DFT results

Sm2O3 [C2/m], on the r2SCAN structure by G₀W₀@r2SCAN (remark: 4f levels left out) → computed direct band gap 6.02 eV [experimental value: Sm2O3 (B-form, C2/m): optical gap 5.04 eV (film, 298 K, UV absorption edge)]
wurtzite GaN [P63mc], on the r2SCAN structure by DD-r2SCANH with spin-orbit coupling → computed direct band gap 3.68 eV [experimental value: band gap 3.4 eV (2H)]
BaTi5O11 [P21/c, no. 14] by HSEsol → computed direct band gap 4.35 eV
chalcopyrite AgInSe2 [I-42d] by LAK → computed direct band gap 0.70 eV [experimental value: band gap 1.2 eV (powder, optical band gap)]
orthorhombic perovskite SrHfO3 [Pnma, no. 62], using the r²SCAN-relaxed structure by G₀W₀@r2SCAN → computed direct band gap 6.58 eV [experimental value: SrHfO3 (Pnma): band gap 6.1 eV (film, spectroscopic ellipsometry)]
NbBr5 [P-1], on the r2SCAN+rVV10 structure by B3LYP (remark: it relaxed far from the starting structure) → computed direct band gap 2.86 eV
beta-CdTeO3, using the r²SCAN-relaxed structure by G₀W₀@HSE06 → computed direct band gap 4.82 eV
SrTa2O6 [Pnma, no. 62], using the r²SCAN-relaxed structure by evGW0 → computed direct band gap 5.55 eV [experimental value: band gap 4.4 eV (orthorhombic)]
arcanite (K2SO4) by r2SCAN+D4 → computed direct band gap 6.38 eV
yttrium gallium garnet (Y3Ga5O12) by r2SCANh → computed direct band gap 5.22 eV [experimental value: optical gap 5.93 eV (8 K, host exciton peak)]
kamiokite (Fe2Mo3O8), at the r2SCAN+U geometry by HSE06 hybrid DFT → computed direct band gap 1.98 eV [experimental value: band gap 1.08 eV (300 K, ellipsometry)]
orthorhombic LaFeO3 by PBE0 → computed direct band gap 4.40 eV
sulvanite Cu3VS4 by HSEsol → computed direct band gap 2.41 eV
Tl2Hg3Te4 [C2/c, no. 15], after r2SCAN+rVV10 structural relaxation by mTASK → computed direct band gap 1.37 eV [experimental value: optical gap 0.9 eV (at an unstated temperature)]
cubic SrF2 [Fm-3m], on the r2SCAN structure by HSE06 with spin-orbit coupling → computed direct band gap 9.09 eV
chiolite Na5Al3F14 by B3LYP → computed direct band gap 9.14 eV